Simulation summary

| Crystal | Symmetry | Case | Functional | Remark | Result | measured |
|---|---|---|---|---|---|---|
| trigonal B<sub>17</sub>PN<sub>18</sub> | P3m1, no. 156 | - | r²SCAN | - | optical dielectric constant calculated with r2SCAN 3.63 | - |
| trigonal In<sub>5</sub>Te | P-3m1, no. 164 | - | r2SCAN+rVV10 | - | magnetization M 0.00 Bohr magnetons per atom | - |
| orthorhombic PdSi | - | (011)-oriented surface | RPBE | - | H adsorption energy (RPBE) -0.50 eV | - |
| triclinic Mn<sub>4</sub>Co<sub>2</sub>O<sub>11</sub> | P-1, no. 2 | - | r2SCAN+U | - | surface oxygen vacancy formation energy 0.96 eV | - |
| orthorhombic Cs<sub>2</sub>GeCl<sub>4</sub> | Fmm2, no. 42 | - | r2SCAN+rVV10 | - | hole polaron level above the VBM 1.14 eV; self-trapping energy of the hole polaron 0.04 eV | - |
| CoFeN2 | P-4m2 | - | r²SCAN | - | ρ 5.78 g cm⁻³; E<sub>compound</sub> − E<sub>competing</sub> phases 134 meV per atom; atomisation energy per atom 4.73 eV/atom; N(E<sub>F</sub>) 0.51 per eV per atom | - |
| Ca7PbNb8F48 | R3m | - | r²SCAN | the magnetic order is undecided | magnetization M 0.12 Bohr magnetons per atom | - |
| rhombohedral ordered Bi<sub>2</sub>Te<sub>1.5</sub>Se<sub>1.5</sub> | R3m, no. 160 | - | r2SCAN+rVV10 | - | formation energy per atom -0.37 eV/atom | - |
| monoclinic ThBPO3N2 | P21/c, no. 14 | - | r²SCAN | - | ρ 6.48 g cm⁻³; E<sub>compound</sub> − E<sub>competing</sub> phases 115 meV per atom; atomisation energy per atom 6.53 eV/atom | - |
| γ-Si3N4 | Fd-3m | - | r²SCAN | - | formation energy per atom -1.12 eV/atom | formation enthalpy -776 kJ/mol (powder, oxide melt drop solution calorimetry) |
| Zr4Ta9CuC11 | P1 | no spin | r²SCAN | - | calculated VBM–CBM gap 0.00 eV | - |
| Ca4LaIr2ICl | I4/mcm | - | r²SCAN | - | formation energy per atom -1.02 eV/atom | - |
| cubic Cu<sub>3</sub>Pt | I4<sub>1</sub>32, no. 214 | - | r²SCAN | - | bulk modulus 187 GPa | - |
| tetragonal ThCr<sub>4</sub>La<sub>11</sub>N<sub>20</sub> | P4, no. 75 | - | r²SCAN | - | formation energy per atom -1.42 eV/atom | - |
| rhombohedral Tb<sub>2</sub>Te<sub>2</sub>S | R-3m, no. 166 | - | HSE06+D3 | 4f levels left out | calculated lowest direct bandgap 1.32 eV; calculated energy gap including spin-orbit interaction 0.48 eV | - |
| orthorhombic CrRb<sub>3</sub>Se<sub>4</sub> | Pnma, no. 62 | (101)-oriented surface | r2SCAN+rVV10 | - | work function 3.14 eV | - |
| MnAl2O5 | C2/c | (11-2) surface | r²SCAN | - | E<sub>surf</sub> 1.71 J/m² | - |
| tetragonal AlMg<sub>2</sub>NaTe<sub>4</sub> | I-42m, no. 121 | - | r2SCAN+rVV10 | - | V/N 33.5 A^3/atom | - |
| triclinic ReTa<sub>2</sub>RhBi<sub>12</sub>O<sub>28</sub> | P1, no. 1 | (001)-oriented surface | r²SCAN | - | E<sub>surf</sub> 0.62 J/m² | - |
| monoclinic Rb2LiY4CuTa8O28 | C2, no. 5 | - | HSE06 | - | magnetization M 0.00 Bohr magnetons per atom | - |
| tetragonal Al<sub>4</sub>ZnCo<sub>5</sub> | P4/mmm, no. 123 | - | r²SCAN | - | calculated VBM–CBM gap 0.00 eV | - |
| monoclinic TaLi<sub>6</sub>Sb<sub>17</sub>O<sub>48</sub> | C2, no. 5 | - | HSE06 | - | formation energy per atom -1.54 eV/atom | - |
| WRu2Os | Cmcm | - | r²SCAN | - | current spin polarization P (majority minus minority) 0.00 %; smallest principal plasma frequency 4.86 eV; highest Drude plasma frequency along any direction 7.01 eV; product of bulk resistivity and electron mean free path 7.3 10⁻¹⁶ Ω m²; resistivity × electron MFP, best axis 4.7 10⁻¹⁶ Ω m²; resistivity scaling figure of merit ρ<sub>0</sub> × λ (worst axis) 10.2 10⁻¹⁶ Ω m² | - |
| orthorhombic ordered Ga<sub>0.5</sub>Al<sub>0.5</sub>N | Cmmm, no. 65 | - | r²SCAN | - | V/N 11.4 A^3/atom | - |
| tetragonal Ni<sub>2</sub>BaP<sub>4</sub> | I4/mmm, no. 139 | (312)-oriented surface, non-spin-polarized | r²SCAN | - | work function 3.51 eV | - |
| Bi2O2(SO3) | P1 | no spin | r²SCAN | - | ρ 7.76 g cm⁻³; atomisation energy per atom 4.06 eV/atom | - |
| cubic BeTa | Fd-3m, no. 227 | - | r²SCAN | - | magnetization M 0.00 Bohr magnetons per atom | - |
| hexagonal Pt<sub>2</sub>IrNi<sub>2</sub> | P6<sub>3</sub>/mmc, no. 194 | - | r²SCAN | - | V/N 13.6 A^3/atom | - |
| monoclinic Sr<sub>4</sub>NaSiS<sub>4</sub> | C2, no. 5 | - | r²SCAN | - | formation energy per atom -1.96 eV/atom | - |
| hexagonal Ga<sub>3</sub>Nb<sub>2</sub>Zr<sub>3</sub>B | P6<sub>3</sub>/mcm, no. 193 | - | r²SCAN | - | bulk modulus 144 GPa | - |
| TaIr3Pd2 | P-3m1 | - | r²SCAN | - | V/N 14.9 A^3/atom | - |
| orthorhombic RhTa | Pmma, no. 51 | - | r²SCAN | - | formation energy per atom -0.47 eV/atom | - |